Calculated properties

Zn<sub>8</sub>S<sub>4</sub>Se<sub>3</sub>Te [P3m1]
functional: MACE-MPA-0 (machine-learned potential)
lowest optical phonon frequency at Γ (imaginary shown as negative): 23.89 cm-1

Ba<sub>2</sub>FeNbO<sub>6</sub> [P4/mmm], +1.5% (001) biaxial strain
functional: LDA+U
remark: not the ground state
total magnetic moment per atom: 0.49 μ_B/atom

MoS<sub>2</sub>, nanosheet
functional: GGA-PBEsol
direction-averaged hole mass m<sub>h</sub> (harmonic mean): 0.556 m_0

Ag<sub>5</sub>CuSn<sub>2</sub> [Pm], under uniaxial strain of -2% in the [010] direction
functional: r²SCAN
mean atomic volume: 18.0 Å³ per atom

Bi<sub>4</sub>Se<sub>3</sub> [R-3m]
functional: r²SCAN
elastic modulus C<sub>44</sub>: 16.16 GPa
ν<sub>H</sub>: 0.276
longitudinal wave speed c<sub>L</sub> in a polycrystal: 2.490 km/s
polycrystalline transverse sound velocity: 1.385 km/s
Θ<sub>D</sub> (elastic): 145.1 K

berndtite (SnS<sub>2</sub>) [P-3m1]
functional: PET-MAD-S 1.6+D3(BJ) (machine-learned potential)
remark: without LO-TO splitting
maximum zone-center phonon frequency (no LO-TO splitting): 354 cm-1
measured: highest zone-centre phonon = 339 cm⁻¹ (single crystal, room-temperature far-infrared reflectivity)

L10 NiCu [P4/mmm], under uniaxial strain of -1% in the [110] direction
functional: optB88-vdW
remark: doubtful
near-Fermi-level density of states (DOS, window half-width ≈ 0.2 eV): 1.171 states/eV per atom

InGaN<sub>2</sub> [Pmc2<sub>1</sub>]
functional: GGA-PBE
mean atomic volume: 13.8 Å³ per atom

BaSrZr<sub>2</sub>O<sub>6</sub> [P4/mmm]
functional: r²SCAN+rVV10
computed minimum direct band gap: 4.063 eV

Cr3S4, sheet
functional: PET-OMat-S (machine-learned potential)
E<sub>form</sub>: -0.59 eV/atom

As4NI [P3m1]
functional: rev-vdW-DF2
mean atomic volume: 21.4 Å³ per atom

HfSi<sub>2</sub>N<sub>4</sub> [Cc]
functional: GGA-PBEsol
shortest N–neighbor distance in the first coordination shell: 1.670 Å
maximum first-shell bond length around nitrogen: 1.904 Å

Ag<sub>2</sub>CuSn [Pmn2<sub>1</sub>]
functional: GGA-PBEsol
unit-cell edge length a: 4.622 Å
cell length b: 4.988 Å
lattice parameter c: 5.823 Å
crystal density: 9.846 g/cm^3
mean nearest-neighbor separation: 2.809 Å
shortest Sn–neighbor distance in the first coordination shell: 2.810 Å

SnPt<sub>2</sub>Se<sub>6</sub>, nanosheet
functional: GGA-PBE
unit-cell edge length a: 3.788 Å
cell length b: 19.58 Å
mean nearest-neighbor separation: 2.550 Å
distance between the outermost atomic planes: 3.029 Å

stishovite (SiO<sub>2</sub>), +3.6% [001]/[100] shear strain
functional: GGA-PBE
remark: without LO-TO splitting
maximum zone-center phonon frequency (no LO-TO splitting): 907 cm-1
measured: unstrained SiO2 (P42/mnm): highest zone-centre phonon = 966.2 cm⁻¹ (Raman)

HfN [P6<sub>3</sub>mc]
functional: GGA-PBEsol
mean atomic volume: 14.4 Å³ per atom
measured: HfN (Fm-3m): volume = 11.53 Å³/atom (diffraction)